First-principles data

Within GGA-PBEsol, Rb3Bi2 (C2/c) is found to have a crystal density of 4.975 g/cc, a ⟨d_NN⟩ of 3.427 angstrom, an a of 9.662 angstrom, a lattice constant b of 10.01 angstrom, a c-axis length of 9.665 angstrom and an angle β between the conventional lattice vectors a and c of 105.6 degrees.
Within PBE+D3(BJ), VBiSe2Te2 (P2/m) is found to have a crystal density of 7.092 g/cc, a ⟨d_NN⟩ of 2.628 angstrom, an a of 5.825 angstrom, a lattice constant b of 3.733 angstrom, a c-axis length of 7.251 angstrom and an angle β between the conventional lattice vectors a and c of 91.59 degrees.
Within r2SCAN+rVV10, MgGe2TiO5 (P3m1) is found to have a crystal density of 3.901 g/cc, a ⟨d_NN⟩ of 1.954 angstrom, an a of 3.074 angstrom and a ⟨d⟩ from the Ti site to its 6 NNs of 1.997 angstrom.
BaPbZr2O6 (I-42m) was studied in GGA-PBE, where its crystal density equals 7.000 g/cc, its ⟨d_NN⟩ equals 2.243 angstrom, its a equals 5.911 angstrom, its c-axis length equals 8.460 angstrom and its ⟨d⟩ from the Pb site to its 8 NNs equals 2.826 angstrom.
Within GGA-PBEsol, rock-salt scandium(III) nitride is found to have a crystal density of 4.398 g/cc, a ⟨d_NN⟩ of 2.233 angstrom, an a of 4.466 angstrom and a ⟨d⟩ from the Sc site to its 6 NNs of 2.233 angstrom. When it is measured, the density is 4.21 g/cm³ (cubic, theoretical density) and a = 4.496 Å (face-centred cubic).
CaSrSn2O6 (Fm-3m) was studied in GGA-PBEsol, where its crystal density equals 5.809 g/cc, its ⟨d_NN⟩ equals 2.187 angstrom, its a equals 8.079 angstrom and its closest interatomic contact involving tin equals 2.020 angstrom.
Within r2SCAN meta-GGA, W4ZrN5 (I4/m) is found to have a crystal density of 13.81 g/cc, a ⟨d_NN⟩ of 2.107 angstrom, an a of 6.970 angstrom, a c-axis length of 4.439 angstrom and a ⟨d⟩ from the W site to its 6 NNs of 2.240 angstrom.
Within PBE+D3(BJ), β-manganese(IV) oxide (P4_2/mnm) (remark: not the ground state) is found to have a crystal density of 5.111 g/cc, a ⟨d_NN⟩ of 1.886 angstrom, an a of 4.434 angstrom, a c-axis length of 2.873 angstrom and a closest interatomic contact involving manganese of 1.886 angstrom. Experimentally, it has a density of 5 g/cm³ (pyrolusite, specific gravity) and a = 4.398, c = 2.873 Å (diffraction).